| Crystal | Symmetry | Case | Functional | Remark | Result | expt. |
|---|---|---|---|---|---|---|
| GeSi2N4 | P21/m | C_N center (site 1 of 4), substituted fraction x = 1/16 | GGA-PBEsol | - | computed widest gap near the Fermi level 1.999 eV; computed gap between filled and empty levels 0.293 eV | - |
| InAlSb2 | P3m1 | (11-20) surface, 6.7 Å film | r2SCAN meta-GGA | - | surface energy 0.49 J/m² | - |
| Cd2MgHgS2Se2 | Pm | - | GGA-PBEsol | - | energy of mixing from CdMgSSe and CdHgSSe in the P3m1 structure 1.916 meV/atom | - |
| CuAu-ordered Ga2PAs | P-4m2 | under +1% of biaxial strain in the (001) plane | HSE06@PBE | - | computed widest gap near the Fermi level 1.431 eV; computed gap between filled and empty levels 1.431 eV | unstrained GaP0.5As0.5 (alloy, F-43m): band gap 2.05 eV |
| GdFe2Sb2 (101) surface | I4/mmm | 7.5-Å-thick slab | GGA-PBE | - | work function 4.59 eV | - |
| PdNiGeSi | P21 | (001) surface, 16.7 Å film | r2SCAN meta-GGA | - | density of states within about 0.2 eV of the Fermi level 0.386 states/eV per atom | - |
| ScAl5N6 (010) surface | C2/m | 8.8-Å-thick slab | HSE06 hybrid DFT | - | computed band gap 1.89 eV | - |
| HfZr2W3N6 | P3 | - | rSCAN | doubtful: it includes the strain energy of another functional's geometry | formation energy -1.20 eV per atom | - |
| monoclinic zirconium dioxide | - | - | WC | - | computed smallest direct gap 3.627 eV | smallest direct gap 5.3 eV (monoclinic, electron energy loss spectroscopy) |
| YTaSe2S4 | Pm | - | r2SCAN+D3(BJ) | - | density 5.293 g/cm³; mean distance to the nearest neighbour 2.376 Å; lattice constant a 5.237 Å; lattice constant b 3.579 Å; lattice constant c 9.370 Å; β of the conventional cell 96.69 ° | - |
| K2ReI4Cl2 | I4/mmm | - | SevenNet-0 (machine-learned potential) | doubtful: the cell and its end members may not have kept one structure | energy of mixing from K2ReI6 and K2ReCl6 in the Fm-3m structure 7.529 meV/atom | - |
| Rb2BrI | P4/mmm | S substituting for I, 1 in 8 | PW91 | - | net spin moment of the cell 1 μB; largest spin moment on one atom 0.914 μB | - |
| ordered WS1.5Se0.5 | P3m1 | neutral Se_W center (next to 6 S), supercell of 24 atoms | HSE06@PBE | doubtful | computed gap between filled and empty levels 0.555 eV | - |
| Hf5TiC6 | C2/m | (100) surface, 4.8 Å film | GGA-PBEsol | - | mean distance to the nearest neighbour 2.220 Å; distance between the film's outermost nuclei 3.150 Å; shortest distance between two atoms 2.195 Å | - |
| HfMoN2 (11-20) surface | P-6m2 | 5.9-Å-thick slab | GGA-PBEsol | - | surface energy 1.88 J/m² | - |
| gold | Fm-3m | neutral Vac_Au center, 27-atom cell, chemical potentials of the pure elements | EAM (force field) | - | formation energy 1.06 eV | Au (Fm-3m): vacancy formation energy 0.95 eV (best value from quenching and positron annihilation) |
| AgCu2 | P-3m1 | In_Ag center, substituted fraction x = 1/9 | r2SCAN meta-GGA | - | lattice constant a 2.739 Å; lattice constant c 6.362 Å; mean distance from the doped site to its 12 nearest neighbours 2.747 Å; change in volume per atom 1.122 % | - |
| ordered Sn0.5Si0.5O2 (010) surface | Cmmm | 6.4-Å-thick slab | GGA-PBEsol | - | electron affinity 5.88 eV | - |
| monoclinic indium monoselenide | - | nanosheet, 1 layer thick | HSE06@PBE | - | electron affinity 3.44 eV | InSe (layered, R3m): electron affinity 4.45 eV (few layers) |
| Al3V3C4O4 | Pm | F_O center (next to 3 V), doped with 12.5% fluorine | GGA-PBE | - | density of states within about 0.4 eV of the Fermi level 0.321 states/eV per atom; spin polarisation near the Fermi level 61.36 %; net spin moment of the cell 5.233 μB; largest spin moment on one atom 1.121 μB | - |
| PbCdHgSn2S5 | I4mm | - | PET-OMat-S (machine-learned potential) | doubtful: the cell and its end members may not have kept one structure | energy of mixing from PbCd2Sn2S5 and PbHg2Sn2S5 in the I4/mmm structure -3.499 meV/atom | - |
| C54 titanium disilicide (001) surface | Fddd | 4.3-Å-thick slab | DFT-LDA | - | density of states within about 0.2 eV of the Fermi level 0.775 states/eV per atom | - |
| wurtzite CdSe | P63mc | (10-10) surface, 11.4 Å film | DFT-LDA | - | electron affinity 4.96 eV | CdSe (P63mc): electron affinity 4.95 eV (approximate value) |
| rock-salt GeTe | Fm-3m | (100) surface, 18.0 Å film | MACE-MPA-0 (machine-learned potential) | doubtful: the cells may differ in a second way, such as a distortion that only some of them made, so their differences needn't come from the stated change | surface energy 0.07 J/m² | - |